Calculated properties

| formula | space group | case | theory | remark | result | lab value |
|---|---|---|---|---|---|---|
| rhombohedral NiGeO3 | R-3 | - | r2SCAN+rVV10 | - | largest single-site spin moment (m_max) 1.681 Bohr magnetons | - |
| HP1-silicon disulfide | - | +2.4% strain applied along the [010] axis | N12-SX | - | calculated band gap E_g 4.40 eV | - |
| tetragonal Sc3PtNi2 | P4/mmm | - | vdW-DF | - | volume 16.9 Å³ per atom | - |
| monoclinic Sc6Si2GeSe3 | C2/m | - | PBEsol | - | volume 19.9 Å³ per atom | - |
| tetragonal LiBeP | P4/nmm | -0.75% strain applied along the [001] axis | PBEsol | - | lattice constant a 3.585 Å; cell parameter along the c axis 5.907 Å; mass density 2.053 g/cc; mean NN distance 2.321 Å; minimum distance from P to its nearest neighbors 2.215 Å; largest P–ligand distance in the first coordination shell 2.215 Å | unstrained LiBeP (anti-PbFCl type, P4/nmm): density 1.98 g/cm³; unstrained LiBeP (P4/nmm): a = 3.617, c = 6.032 Å (diffraction) |
| rhombohedral Pb7S5SeTe | R3m | - | r²SCAN | without LO-TO splitting | highest Γ-point phonon frequency 229 cm⁻¹ | - |
| hexagonal LaPt2Al3 | P6/mmm | - | r2SCAN+SOC | - | average DOS within approximately ±0.2 eV of the Fermi level 0.529 states/eV per atom | - |
| trigonal SrCaNI | P-3m1 | (0001)-plane biaxial strain: -1.5% | r²SCAN | - | strain energy per atom 4.440 meV/atom; mean in-plane stress σ_∥ (positive = tensile) -1.956 GPa | - |
| TiRhCuGa | F-43m | +1.2% biaxial strain in the (111) plane | PET-OMat-S (machine-learned potential) | - | volume 14.3 Å³ per atom | - |
| TaPt | Pmma | +2% uniaxial strain along [001], other dimensions held | MACE-MPA-0 (machine-learned potential) | without LO-TO splitting | highest Γ-point phonon frequency 132 cm⁻¹ | - |
| tetragonal Hf2Pb | I4/mmm | - | HSE06 | - | average DOS within approximately ±0.2 eV of the Fermi level 0.289 states/eV per atom; average Fermi velocity 4.693 10⁵ m/s | - |
| orthorhombic RbInSe | Cmcm | +2% strain applied along the [010] axis | HSE06 | - | volume 34.4 Å³ per atom | - |
| tetragonal FrLiCuPo2 | I-4m2 | - | PBEsol | - | average DOS within approximately ±0.2 eV of the Fermi level 0.438 states/eV per atom; shear modulus (VRH average) 9.88 GPa; E_Hill 25.98 GPa; elastic tensor component C11 29.33 GPa; elastic tensor component C12 19.36 GPa; elastic tensor component C13 20.56 GPa | - |
| MnP-type NiSi | Pnma | - | r²SCAN | - | bulk resistivity at room temperature 9.3 μΩ-cm | resistivity 14 μΩ cm |
| MnCo2Ge | Fm-3m | - | r²SCAN | - | average DOS within approximately ±0.2 eV of the Fermi level 0.322 states/eV per atom; average Fermi velocity 5.358 10⁵ m/s; spin polarization around the Fermi energy 78.13 %; largest single-site spin moment (m_max) 3.246 Bohr magnetons | ordered moment 3.6 μB (L21, for Mn) |
| orthorhombic MgZn2Cd4O7 | Imm2 | - | MACE-MPA-0 (machine-learned potential) | - | transverse acoustic velocity v_T in polycrystalline form 2.138 km s⁻¹; Debye temperature derived from elastic moduli 292.6 K | - |
| hcp Fe | P63/mmc | - | HSE06 | without LO-TO splitting | highest Γ-point phonon frequency 343 cm⁻¹ | - |
| tetragonal AcSBr | P4/nmm | +2.4% strain applied along the [001] axis | PBEsol | without LO-TO splitting | highest Γ-point phonon frequency 253 cm⁻¹ | - |
| orthorhombic BaBiSe3 | Imma | - | r²SCAN | - | softest optical mode frequency at q = 0 (negative if unstable) -62.95 cm⁻¹ | - |
| tetragonal AgLaPt | P4/nmm | constrained to the MgLaPt lattice | HSE06 | - | calculated band gap E_g 0.00 eV | - |
| tetragonal Al3P2As | I-4m2 | - | GFN1-xTB (tight binding) | - | elastic tensor component C44 45.46 GPa; Poisson's ratio (Hill) 0.284; empirically predicted hardness H_V 5.256 GPa; polycrystalline longitudinal sound velocity 6.414 km s⁻¹; transverse acoustic velocity v_T in polycrystalline form 3.521 km s⁻¹; Debye temperature derived from elastic moduli 420.4 K | - |
| AuAsTe4 | C2/m | at 1.5 GPa | PET-OMat-S (machine-learned potential) | - | softest optical mode frequency at q = 0 (negative if unstable) 43.68 cm⁻¹ | - |
| monoclinic MgAu2F8 | C2/m | - | HSE06+D3(BJ) | doubtful: the cell is unstable against strain in DFT | compression modulus 31 GPa | - |
| rhombohedral Sr2BiNbO6 | R-3 | - | MACE-MPA-0 (machine-learned potential) | - | softest optical mode frequency at q = 0 (negative if unstable) 28.85 cm⁻¹ | - |
| W2Ti2S7Se | P3m1 | - | GFN1-xTB (tight binding) | doubtful: it relaxed to a cell whose proportions differ from the given one's by over 8% | average DOS within approximately ±0.4 eV of the Fermi level 0.534 states/eV per atom | - |
| orthorhombic Sc2ZrIn | Pmm2 | - | OFR2 | - | enthalpy of formation -0.24 eV/atom | - |
| tetragonal Pd2InTi | P4/mmm | - | r²SCAN | - | average DOS within approximately ±0.2 eV of the Fermi level 0.538 states/eV per atom; average Fermi velocity 3.625 10⁵ m/s | - |
| AuSiAs | R3m | - | HSE06 | - | calculated direct gap E_g,dir 1.999 eV | - |
| tetragonal Sc3Ru2Si | P4/mmm | - | optB88-vdW | - | volume 16.7 Å³ per atom | - |
| orthorhombic BaSrGaGe | Amm2 | - | r²SCAN | - | average DOS within approximately ±0.2 eV of the Fermi level 0.460 states/eV per atom; average Fermi velocity 3.013 10⁵ m/s; direction-averaged ω_p 1.998 eV; ρ_0λ averaged over transport directions 43.38 10⁻¹⁶ Ω m² | - |
| HfTi4ZrN6 | P4/mmm | - | PET-OMAD-S (machine-learned potential) | - | enthalpy of formation -1.92 eV/atom | - |
| triclinic AsTeS2 | P1 | - | optB86b-vdW | doubtful | electron effective mass m* 0.26 m0 | - |